* MnFeAs (space group P-62m): PBE largest on-site spin moment 3.025 μ_B [experimental value: MnFeAs (Cu2Sb type, P4/nmm): ordered moment 3.6 μB (for Mn, M(II) site, mainly Mn)]
* Ca$_{2}$O$_{6}$VW (space group P2$_{1}$/c): PBE+U largest on-site spin moment 2.560 μ_B
* AsMnNa (space group P4/nmm): r2SCAN largest on-site spin moment 4.022 μ_B [experimental value: ordered moment 4.01 μB (powder, for Mn, 14 K, neutron diffraction)]
* Co$_{3}$Pd$_{3}$Zr$_{2}$ (space group P6$_{3}$/mmc): PBE largest on-site spin moment 1.040 μ_B
* CrVO4-type O$_{4}$PV, uniaxial strain ε = -2.4% along [100]: PW91 (remark: not the ground state) largest on-site spin moment 1.909 μ_B [experimental value: unstrained O4PV (Cmcm): ordered moment 0.8 μB (for V, 2 K, neutron powder diffraction)]
* Mg2Ta2VO8 (space group C2/c): r2SCAN largest on-site spin moment 2.570 μ_B
* Mn$_{2}$PdPt (space group Pmmm), uniaxial strain ε = +2.4% along [100]: PBEsol largest on-site spin moment 3.591 μ_B, strain energy 4.384 meV atom⁻¹, uniaxial stress σ (positive in tension) 4.103 GPa [experimental value: unstrained Mn2PdPt (alloy, P4/mmm): ordered moment 4.09 μB (for Mn, 296 K, neutron powder diffraction)]
* As$_{4}$LaMn$_{4}$Rb (space group C2/m), sheared by +4.5% between the [010] and [001] axes: PBE largest on-site spin moment 3.442 μ_B, strain energy 4.570 meV atom⁻¹, τ 1.520 GPa
* GdScS3 (space group Pnma): PBE+U largest on-site spin moment 6.860 μ_B
* F$_{5}$Fe$_{4}$O$_{3}$ (space group Cmcm): PBE+U largest on-site spin moment 4.300 μ_B
* filled skutterudite As$_{12}$Fe$_{4}$La: optB86b-vdW largest on-site spin moment 0.221 μ_B
* Fe11CuO16 (space group C2): PBE+U largest on-site spin moment 4.280 μ_B
* BaNi4Cu5Ge4 (space group I4/mcm): PBE largest on-site spin moment 0.000 μ_B
* La$_{2}$Mn$_{2}$O$_{3}$Se$_{2}$ (space group I4/mmm): PBEsol largest on-site spin moment 3.587 μ_B [experimental value: ordered moment 4.5 μB (tetragonal layered, for Mn, neutron powder diffraction)]
* Ni$_{7}$O$_{12}$Sn (space group R$\bar{3}$): r2SCAN largest on-site spin moment 1.620 μ_B
* MnAs2O6 (space group P-31m): LDA largest on-site spin moment 4.366 μ_B
* Ba$_{4}$Co$_{6}$La$_{2}$O$_{13}$ (space group Fmmm): PBE+U largest on-site spin moment 2.590 μ_B
* B2 platinum manganese: PBEsol (remark: not the ground state) largest on-site spin moment 3.725 μ_B [experimental value: MnPt (P4/mmm): ordered moment 4.3 μB (powder, for Mn, 295 K, neutron diffraction)]
* MnRb$_{2}$Te$_{2}$ (space group Ibam): r2SCAN+rVV10 largest on-site spin moment 4.337 μ_B
* Ba$_{5}$Mn$_{2}$O$_{10}$Sc (space group I4/mmm): PBE+U largest on-site spin moment 3.630 μ_B
* Cr$_{2}$O$_{19}$Ti$_{7}$Tl$_{2}$ (space group C2/m): r2SCAN largest on-site spin moment 2.730 μ_B
* calcite-type iron borate: PBE largest on-site spin moment 3.885 μ_B [experimental value: ordered moment 4.7 μB (for Fe, 77 K)]
* manganese sulfide (space group R$\bar{3}$m): PBEsol+U largest on-site spin moment 4.504 μ_B [experimental value: MnS (Fm-3m): ordered moment 4.54 μB (for Mn, at 4.2 K, by neutron diffraction)]
* LaLiMnO$_{4}$ (space group P4/nmm): PBE+U largest on-site spin moment 3.070 μ_B
* perovskite yttrium chromite, +3% (001) biaxial strain, out-of-plane dimension fixed: PBEsol (remark: not the ground state) largest on-site spin moment 2.381 μ_B, strain energy 26.76 meV atom⁻¹, half-trace of the in-plane stress tensor (compression negative) 12.50 GPa [experimental value: unstrained YCrO3 (Pnma): ordered moment 2.96 μB (for Cr, 4.2 K)]
* CsFe$_{2}$K$_{2}$O$_{4}$ (space group Cmcm): r2SCAN largest on-site spin moment 3.620 μ_B
* B$_{3}$CaNiO$_{7}$ (space group Cmme): PBE+U largest on-site spin moment 1.320 μ_B
* SrRuO3 (space group I4/mcm): HSE06 largest on-site spin moment 1.437 μ_B [experimental value: SrRuO3 (Pnma): ordered moment 1.4 μB (for Ru, at a low temperature, by neutron diffraction, on a powder)]
* C$_{4}$Fe$_{4}$La (space group P4$_{2}$/nmc): PBE largest on-site spin moment 0.400 μ_B
* Ge$_{3}$Hf$_{3}$Ni$_{2}$ (space group Cmcm): PBE largest on-site spin moment 0.000 μ_B
* AlNiS$_{7}$Y$_{3}$ (space group P6$_{3}$): LDA+U (remark: not the ground state; doubtful) largest on-site spin moment 1.390 μ_B
* MnHgS2 (space group P-4m2): RPBE (remark: not the ground state) largest on-site spin moment 4.235 μ_B